DFT results

Calculations on RbNaSn2Cl6 [R3] with DFT-r2SCAN yield a hole conductivity effective mass (directional harmonic mean) of 1.174 m_e.
With DFT-PBEsol, we obtain for InNaSTe [Cc] a bulk modulus of 23 GPa.
With HSE06+D3, we obtain for BrGaI2 [Cm] a calculated lowest direct band-gap energy E_dir of 2.803 eV.
With DFT-HSE06, we obtain for the gallium aluminum tungsten oxide GaAlWO6 [P-31c] (at the lattice parameters of InAlWO6) a calculated bandgap energy of 3.52 eV.
Calculations on the magnesium zinc selenide MgZnSe2 [R-3m] ((0001) in-plane biaxial strain of +1%) with DFT-PBEsol yield a calculated lowest direct band-gap energy E_dir of 0.559 eV.
Calculations on the platinum gallium phosphide Pt5GaP [P4/mmm] (uniaxially strained by -3% along [110]) with DFT-PBEsol yield a cell volume per atom of 14.7 Å3/atom.
With DFT-PBEsol, we obtain for C2CsGaS6 [R-3] (remark: without LO-TO splitting) a maximum zone-center phonon frequency (no LO-TO splitting) of 901 cm^-1.
Calculations on CdGeNa2Se4 [I-42m] with DFT-r2SCAN yield a hole conductivity effective mass (directional harmonic mean) of 0.938 m_e.
With DFT-HSE06, we obtain for Sr3SiO [Imma] an enthalpy of formation of -1.36 eV atom⁻¹.
With DFT-r2SCAN, we obtain for TaRh2Cu intermetallic [P4/mmm] a mean density of states in a window of roughly ±0.2 eV centred on E_F of 0.154 states/eV per atom, an average Fermi velocity of 5.808 10⁵ m/s, an intraband plasma frequency ω_p (isotropic average) of 3.339 eV, a free-carrier plasma energy in the ab plane of 3.469 eV, an intraband plasma frequency ω_p (E ∥ c) of 3.061 eV and a bulk resistivity × MFP, directional mean of 31.06 10⁻¹⁶ Ω m².
With DFT-HSE06, we obtain for rocksalt InN [Fm-3m] a calculated lowest direct band-gap energy E_dir of 1.938 eV. Experiment gives InN (P63mc) a band gap of 0.7 eV (photoluminescence).
With DFT-HSE06, we obtain for Rb2PdF2Cl2 [Pmm2] a calculated lowest direct band-gap energy E_dir of 3.329 eV.
With DFT-r2SCAN, we obtain for the cadmium lead selenide Cd3PbSe4 [R3m] a hole conductivity effective mass (directional harmonic mean) of 0.799 m_e.
Calculations on Zr8AgAuIn2 intermetallic [C2/m] with DFT-PBEsol yield a mean density of states in a window of roughly ±0.4 eV centred on E_F of 0.901 states/eV per atom, a Voigt–Reuss–Hill shear modulus of 35.68 GPa, a polycrystalline Young's modulus (Hill) of 96.13 GPa, a highest Gamma-point phonon wavenumber of the calculated cell of 217.9 cm^-1, a formation energy referenced to the Cmmm phases of Zr4AgIn and Zr4AuIn of 0.293 meV per atom and a polycrystalline Poisson's ratio ν (Hill average) of 0.347.
With rev-vdW-DF2, we obtain for Bi2S2Te [C2/m] (remark: doubtful) an electron effective mass of 0.15 m_e.
Calculations on the mercury telluride HgTe [F-43m] (external pressure of 2 GPa) with DFT-PBEsol yield a bulk modulus of 52 GPa. Experiment gives HgTe (cubic ZnS type, F-43m) at ambient pressure a bulk modulus of 44 GPa (mean cation polyhedral modulus, equals crystal's by symmetry).